- ordered Ga0.5Al0.5Bi(11-20) surface (R3m), 6.7 Å film: N12 density of states within about 0.2 eV of the Fermi level 0.161 states/eV per atom
- RhCo4 (I4/mmm): r2SCAN density of states within about 0.2 eV of the Fermi level 0.788 states/eV per atom, spin polarisation near the Fermi level -62.84 %, largest spin moment on one atom 2.050 μB
- ruthenium monosulfide (RuS) (P4/nmm), sheet, 4 layers: HSE06+D3(BJ) density of states within about 0.2 eV of the Fermi level 0.209 states/eV per atom
- Ta4Ru(110) surface (I4/m), 10.2 Å film: PBEsol density of states within about 0.2 eV of the Fermi level 1.060 states/eV per atom
- Hf5TiN5(100) surface (C2/m), 14.1 Å film: HSE06 density of states within about 0.2 eV of the Fermi level 0.311 states/eV per atom
- AuZn2Ga, (110) film, about 7 Å thick: PBEsol density of states within about 0.2 eV of the Fermi level 0.269 states/eV per atom
- V-phase Sc2AlSi2(100) surface, 9.8 Å film: r2SCAN+rVV10 (remark: doubtful) density of states within about 0.2 eV of the Fermi level 0.591 states/eV per atom
- La3ScZn4(110) surface (P4/mmm), 4.9 Å film: r2SCAN density of states within about 0.2 eV of the Fermi level 1.036 states/eV per atom
- MnGaAl2 (I4/mmm), (100) surface, 7.5 Å film: SOGGA density of states within about 0.2 eV of the Fermi level 0.587 states/eV per atom, spin polarisation near the Fermi level -18.68 %, largest spin moment on one atom 3.249 μB
- LaRu2GeSi(100) surface (I4mm), 8.5 Å film: PBEsol density of states within about 0.2 eV of the Fermi level 0.804 states/eV per atom
- HgSnBi2(11-20) surface (R-3m), 8.8 Å film: PBEsol density of states within about 0.2 eV of the Fermi level 0.620 states/eV per atom
- Hf3Zr2Mn(100) surface (Cmmm), 7.3 Å film: rev-vdW-DF2 density of states within about 0.2 eV of the Fermi level 1.551 states/eV per atom
- PbFCl-type cerium oxychloride(100) surface (P4/nmm), 6.0 Å film: PBEsol+SOC density of states within about 0.2 eV of the Fermi level 2.565 states/eV per atom, largest spin moment on one atom 0.903 μB, largest orbital moment on one atom, in size 1.171 μB
- Ba2O(100) surface (P4/nmm), 10.1 Å film: PBEsol (remark: doubtful) density of states within about 0.2 eV of the Fermi level 0.829 states/eV per atom
- La2RhGa (P21/m), (010) surface, 7.8 Å film: r2SCAN density of states within about 0.2 eV of the Fermi level 0.860 states/eV per atom
- TiB (Pnma), (110) surface, 4.1 Å film: PBEsol density of states within about 0.2 eV of the Fermi level 0.797 states/eV per atom
- Sc4PdCu2Ga(10-10) surface (R-3m), 6.6 Å film: PBEsol density of states within about 0.2 eV of the Fermi level 0.775 states/eV per atom
- SrMgAl4(10-10) surface (P6/mmm), 8.0 Å film: r2SCAN (remark: doubtful) density of states within about 0.2 eV of the Fermi level 0.463 states/eV per atom
- Ag3Sn(100) surface (I4/mmm), 4.2 Å film: PBEsol (remark: doubtful: the k-mesh, or the interpolation on it, may be too coarse) density of states within about 0.2 eV of the Fermi level 0.468 states/eV per atom
- Hf3ZrC2N2 (R3m): HSE06 density of states within about 0.2 eV of the Fermi level 0.192 states/eV per atom
- Mn3Pt (Pm-3m): WC density of states within about 0.2 eV of the Fermi level 1.155 states/eV per atom, mean Fermi velocity 3.688 10⁵ m/s, spin polarisation near the Fermi level 16.72 %, largest spin moment on one atom 0.597 μB [measured: ordered moment = 3 μB (for Mn, give or take 0.3, at 77 K, by neutron diffraction, on a powder)]
- Sc2Mn2CSi2(100) surface (I4/mmm), 7.5 Å film: HSE06 density of states within about 0.2 eV of the Fermi level 0.269 states/eV per atom, spin polarisation near the Fermi level 38.89 %, largest spin moment on one atom 3.602 μB
- Ru3Ir (Pmmn), (100) surface, 6.4 Å film: WC (remark: doubtful) density of states within about 0.2 eV of the Fermi level 1.330 states/eV per atom
- W2Rh3Zn (P4/mmm), (110) surface, 7.8 Å film: HSEsol density of states within about 0.2 eV of the Fermi level 0.525 states/eV per atom